First-principles data

Co14IrPt (P4/mmm)
functional: r2SCAN meta-GGA
magnetic moment: 1.75 μ_B/atom

Sc₃AgZn₈ (R3m, rhombohedral)
functional: r2SCAN meta-GGA
small-sphere absorption in water over the 400–700 nm range: 20 μm²/μm³
small-sphere absorption in water over the 700–1350 nm range: 4.3 μm²/μm³

Zr₂Co (Cmcm, orthorhombic)
functional: r2SCAN meta-GGA
ε_2^inter(0.5 eV): 68
ε_2^inter(0.75 eV): 42
ε_2^inter(1 eV): 35
ε_2^inter(1.25 eV): 31
ε_2^inter(1.5 eV): 31
ε_2^inter(2 eV): 24

Sc₄HfSb₅ (Immm, orthorhombic)
functional: r2SCAN+rVV10
lightness in the CIE L*a*b* color space: 72
redness (a*): 0.00
CIE 1976 b* coordinate: 0.00
C*_ab: 0.00

CeOSe (P4/nmm, tetragonal)
functional: r2SCAN meta-GGA
ΔE_f: -2.87 eV atom⁻¹

ordered Hg₀.₂₅Cd₀.₇₅Te (P4̄m2, tetragonal)
functional: r2SCAN+rVV10
basal-plane hole effective mass: 0.55 m_0
m_h* (∥ c): 0.59 m_0

NiIr2 (Cm)
functional: HSE06 hybrid DFT
computed electronic band gap: 0.00 eV

Li₄RhSnO₆ (C2, monoclinic)
functional: r2SCAN meta-GGA
m_e* along b: 8.1 m_0
electron effective mass along a: 29 m_0

Cu₈O₇ (Cm, monoclinic)
functional: r2SCAN meta-GGA
elastic stiffness C46: -1.7 GPa

BaLaMnH₆ (F4̄3m, cubic)
functional: r2SCAN shifted to the HSE06 gap
direct-transition absorption coefficient α(589 nm): 4.1 per μm
ideal solar cell efficiency for a 0.5 μm thick absorber with direct absorption only: 16.9 %

C₁₀H₁₈O₁₀Sr (P1̄, triclinic)
functional: r2SCAN+rVV10 shifted to the HSE06 gap
n (λ = 589 nm, E at 34° to c): 1.53
index of refraction at 589 nm along a principal axis tilted 12° from b: 1.57
principal refractive index at 589 nm (axis close to the bc-plane normal): 1.61

orthorhombic SiP₂ (Pbam, orthorhombic)
functional: GW (G0W0 from r2SCAN)
computed electronic band gap: 2.10 eV
measured: optical gap = 1.89 eV (300 K, optical absorption)

RhZn₂Ge₂ (C2/m, monoclinic)
functional: r2SCAN meta-GGA
NN Rh–Ge separation: 2.47 Å
NN Zn–Ge separation: 2.54 Å
NN Rh–Zn separation: 2.59 Å

Ni₄PdPt₄ (I4/mmm, tetragonal)
functional: r2SCAN meta-GGA
closest Ni–Ni contact distance: 2.60 Å
NN Ni–Pt separation: 2.62 Å
NN Pd–Pt separation: 2.62 Å

SrAgZn₂Al (Imm2, orthorhombic)
functional: r2SCAN meta-GGA
small-sphere absorption in water over the 400–700 nm range: 23 μm²/μm³
small-sphere absorption in water over the 700–1350 nm range: 3.8 μm²/μm³

Ni2AgGa2 (P4/mbm)
functional: r2SCAN meta-GGA
mean atoms-in-molecules (AIM) charge on Ni: -0.26 e
mean atoms-in-molecules (AIM) charge on Ag: -0.03 e
mean atoms-in-molecules (AIM) charge on Ga: 0.28 e